Computed values

| compound | space group | functional | average volume per atom [A^3/atom] | experiment |
|---|---|---|---|---|
| SrAuBi$_{2}$ | P4/nmm, No. 129 | r2SCAN | 29.3 | - |
| CsReF$_{6}$ | R$\bar{3}$, No. 148 | SevenNet-l3i5+D3(BJ) (machine-learned potential) | 18.1 | volume 18.11 Å³/atom (diffraction) |